Computed values

Task: estimate the BLYP result for AgI (silver iodide) [F-43m] (remark: of the electrons alone, at long wavelengths).
Answer: index of refraction 2.21 and optical birefringence 0.000
Measurements on it find a refractive index of 2.22 (sphalerite, at 589 nm). Measurements on AgI (iodyrite, P63mc) find a size of the birefringence of 0.01 (single crystal, at 589 nm).

Task: estimate the r2SCAN+rVV10 with independent particles and G0W0's gap, at long wavelengths result for rocksalt strontium selenide [Fm-3m] (r2SCAN+rVV10 optimized structure).
Answer: index of refraction 2.06 and optical birefringence 0.000
Experiment gives it a refractive index of 2.22 (at 589 nm).

Q: What does HSE06 give for CoTiO3 (cobalt titanate) [R-3] (r2SCAN+rVV10 optimized structure) (remark: on the structure from r²SCAN+rVV10, of the electrons alone, at long wavelengths)?
A: The index of refraction is 2.30 and the optical birefringence is 0.176.

Q: What does r2SCAN0 give for BaLa2ZnO5 [I4/mcm] (remark: of the electrons alone, at long wavelengths)?
A: The index of refraction is 1.99 and the optical birefringence is 0.0217.

Task: estimate the revPBE result for orthorhombic iodine (remark: it relaxed far from the starting structure; of the electrons alone, at long wavelengths).
Answer: index of refraction 2.34 and optical birefringence 1.80
In experiments on it, the refractive index is 3.34 (at 1800 nm).

Q: What does r2SCAN with independent particles and HSE06's gap, at 589 nm give for LiH [Fm-3m] (on the r2SCAN structure)?
A: The index of refraction is 2.00 and the optical birefringence is 0.000.
In the lab, it shows a refractive index of 1.9 (prism indices at 436-589 nm extrapolated to infinite wavelength).

Task: estimate the BLYP result for TbFeO3 (terbium orthoferrite) [Pnma] (remark: of the electrons alone, at long wavelengths).
Answer: index of refraction 3.42 and optical birefringence 0.195

Q: What does B3LYP give for zabuyelite (lithium carbonate) [C2/c] (remark: of the electrons alone, at long wavelengths)?
A: The index of refraction is 1.50 and the optical birefringence is 0.140.
Experiment gives it a refractive index of 1.43 (monoclinic, at 589 nm, lower of two listed values).

Task: estimate the BLYP result for rutile ZnF2 [P42/mnm] (remark: of the electrons alone, at long wavelengths).
Answer: index of refraction 1.60 and optical birefringence 0.0371
Measurements on it find a refractive index of 1.497 (rutile, single crystal).

Task: estimate the HSE06+D3 result for LiGdF4 [I41/a] (remark: of the electrons alone, at long wavelengths).
Answer: index of refraction 1.50 and optical birefringence 0.0346

Task: estimate the r2SCAN with independent particles and HSE06's gap, at 589 nm result for scheelite-type barium molybdate [I41/a] (using the r²SCAN-relaxed structure).
Answer: index of refraction 1.98 and optical birefringence 0.0324

Task: estimate the PBE+D3 result for LiMgVO4 [Cmcm] (remark: of the electrons alone, at long wavelengths).
Answer: index of refraction 1.90 and optical birefringence 0.0228